| compound | symmetry | system | method | remark | result | experiment |
|---|---|---|---|---|---|---|
| hexagonal Li₃Sb (0001) | - | 4.2 Å thick film | PBE0@PBE | - | ionization potential 3.77 eV | Li3Sb (α, Na3As type, P63/mmc): ionisation energy = 3.9 eV (photoemissive threshold) |
| GeSb₂Se₂Te₂ | #160 | V_Te⁰ center (3-fold site), 28-atom supercell, referenced to the pure elements | r2SCAN+rVV10 | - | formation enthalpy 1.50 eV | - |
| HfZrTiSe₆ | #149 | 2D slab, layer number N = 1 | LDA | doubtful: it includes the strain energy of another functional's geometry | E_form -1.19 eV per atom | - |
| ilmenite-type LiTaO3 | R-3 | - | vdW-DF2 | - | Voigt–Reuss–Hill shear modulus 28.26 GPa; aggregate Young's modulus Y (VRH) 76.01 GPa; C11 212.7 GPa; C12 98.74 GPa; C13 16.84 GPa; C33 114.4 GPa | LiTaO3 (R3c): Young's modulus = 200 GPa (approximate value); LiTaO3 (trigonal, R3c): shear modulus = 92.02 GPa (298 K, Hill average of measured adiabatic single-crystal elastic constants) |
| Ba₂TiPbO₆ | #225 | V_Ba⁰ center, 30-atom supercell | PBEsol | - | mean radial shift ⟨Δr⟩ of the defect's first neighbours (negative if inward) 0.073 angstrom; max. displacement of host atoms 0.111 angstrom | - |
| Ge₅SiN₈ | #6 | Ga_Ge center (site 1 of 5), substitution level 1/10 | LAK | - | total spin moment per cell 0.998 μB; highest spin moment of any atom 0.192 μB | - |
| Pb₂SnI₆ | #164 | Te_I center (site 1 of 3), substitution level 1/24 | PBE+D3(BJ) | - | a-axis lattice constant 4.498 angstrom; c-axis lattice parameter 20.93 angstrom; ⟨d_NN⟩ (dopant site, 3-fold coordination) 3.111 angstrom; volumetric strain based on volume per atom -1.242 % | - |
| Sr₃CrN₃ | #176 | Cu_Cr center, substitution level 1/4 | PBEsol | - | DOS near E_F (about ±0.4 eV) 0.237 states/eV per atom; degree of spin polarisation around E_F 3.47 %; total spin moment per cell 1.051 μB; highest spin moment of any atom 0.060 μB | - |
| SnSi₅C₄Ge₂ | #146 | As_Ge center (next to 3 Si and 1 Sn), substitution level 1/4 | r2SCAN | - | calculated widest DOS gap near the Fermi level E_F 0.575 eV; calculated energy gap between occupied and unoccupied states 0.000 eV | - |
| Sn₂S₃Se | #6 | 2D slab, layer number N = 1 | SCAN | doubtful | EA 5.38 eV | - |
| zinc-blende CdSe | F-43m | Cl substituting for Se, 1 in 16 | r2SCAN | - | a-axis lattice constant 6.164 angstrom; ⟨d_NN⟩ (dopant site, 4-fold coordination) 2.818 angstrom; volumetric strain based on volume per atom 1.273 % | - |
| Pd₂Au₃CuSbSi₃ | #6 | - | PBEsol | doubtful: the cell and its end members may not have kept one structure | E_mix (ref. Pd₂Au₃Cu₂Si₃ and Pd₂Au₃Sb₂Si₃, both P2/m) 20.27 meV/atom | - |
| Ca₂PbO₄ (010) | #55 | 14.6 Å thick film | PBEsol | - | calculated energy band gap 1.61 eV | Ca2PbO4 (Pbam): optical gap = 2.94 eV (from a Tauc plot, at an unstated temperature, by diffuse reflectance, on a powder) |
| θ-CuGa₂ | - | Cu_Ga⁰ center, supercell of 24 atoms, under copper-rich conditions | LDA | - | formation enthalpy 0.13 eV | - |
| alpha-SnO | P4/nmm | sheet, 5 layers | LDA | - | DOS near E_F (about ±0.2 eV) 0.035 states/eV per atom | - |
| Ga3AlO6 | Cm | Si substituting for Ga (site 2 of 3), 1 in 9 | RPBE | doubtful: it includes the strain energy of another functional's geometry | substitution energy -0.72 eV | - |
| NaAlGe | #129 | Bi_Ge center, substitution level 1/8 | LDA | - | DOS near E_F (about ±0.4 eV) 0.185 states/eV per atom | - |
| Mo₃S₄Se₂ | - | V_S⁰ center (site 2 of 4) in a sheet, 27-atom supercell | PBEsol | - | ionization potential 5.65 eV | - |
| RuTe2 | Pa-3 | neutral Li interstitial, 24-atom cell | PBEsol | - | calculated energy gap between occupied and unoccupied states 0.000 eV | - |
| WTiSi₂ | #44 | V_W⁰ center, 32-atom supercell | PBE | - | DOS near E_F (about ±0.4 eV) 0.518 states/eV per atom | - |
| Sr₂ZrTiO₆ | #123 | - | PBE | - | average volume per atom 13.4 Å3/atom | - |
| CdCoCl₄ | #12 | 2D slab, N = 2 layers | rev-vdW-DF2 | - | highest spin moment of any atom 2.497 μB | - |
| MgSe₂O₅ | #60 | In_Se center, substitution level 1/8 | LDA | doubtful: it includes the strain energy of another functional's geometry | substitution energy 0.68 eV | - |
| HfGe₂SiO₈ | #3 | - | HSE03 | - | calculated widest DOS gap near the Fermi level E_F 4.215 eV; calculated energy gap between occupied and unoccupied states 4.215 eV | - |